Calculated properties

Sr2NiNbO6 in I4/m, tetragonal; r²SCAN; volume: 12.0 Å³/atom
CsPaO3 in Pm-3m, cubic; r²SCAN; volume: 17.4 Å³/atom
TaTl8S in P-3m1, trigonal; r2SCAN+rVV10; volume: 26.7 Å³/atom
CaBeAsH in P3m1, trigonal; GGA-PBE; volume: 14.7 Å³/atom
Li3Sc2Mg2B2 in P-6m2, hexagonal; r²SCAN; volume: 18.2 Å³/atom
Na3Fe6O10 in Pna2_1, orthorhombic; r2SCAN+U; volume: 13.8 Å³/atom
Co6Pt2H in P-3m1, trigonal; r²SCAN; volume: 10.9 Å³/atom
Co3NiH2 in P-3m1, trigonal; r2SCAN+rVV10; volume: 7.7 Å³/atom
LaGd2Pt2 in R-3, rhombohedral; r²SCAN; volume: 25.7 Å³/atom
delafossite silver aluminate in R-3m, rhombohedral; r2SCAN+rVV10; volume: 10.9 Å³/atom; vs measured: AgAlO2 (P63/mmc): volume 11.09 Å³/atom (diffraction)
Na2Mg2Si2O7 in C2, monoclinic; r²SCAN; volume: 12.9 Å³/atom
NH2Se3Br2 in P-1, triclinic; r2SCAN+D4; volume: 23.1 Å³/atom
SrNiPd4Sb3 in Cmc2_1, orthorhombic, nonmagnetic calculation; r²SCAN; volume: 20.6 Å³/atom
NaBiO2 in Cc, monoclinic; r2SCAN+rVV10; volume: 15.2 Å³/atom; vs measured: NaBiO2 (C2/c): volume 15.60 Å³/atom (diffraction)
Gd2Co6Ni11 in R-3m, rhombohedral; GGA-PBE; volume: 12.7 Å³/atom
Zr5As2Te4 in R-3m, rhombohedral; r2SCAN+rVV10; volume: 24.4 Å³/atom
KCu4Br5 in I-4, tetragonal; r2SCAN+rVV10; volume: 25.4 Å³/atom
ZrBeSi in P-6m2, hexagonal; r²SCAN; volume: 14.6 Å³/atom
TiV2Ni7 in C2/m, monoclinic; r²SCAN; volume: 11.3 Å³/atom
Fe(OH)3 in Cc; r2SCAN+rVV10; volume: 7.4 Å³/atom
K3AgCrO5 in Cmcm, orthorhombic; r2SCAN+U; volume: 18.9 Å³/atom
HfNi2CdSb2 in R3m, rhombohedral; GGA-PBEsol; volume: 18.8 Å³/atom
Cu2HgC4N4 in Pmmm; r2SCAN+rVV10; volume: 10.6 Å³/atom
NaLi2BeAlS4 in P2_1, monoclinic, nonmagnetic calculation; r2SCANh; volume: 19.3 Å³/atom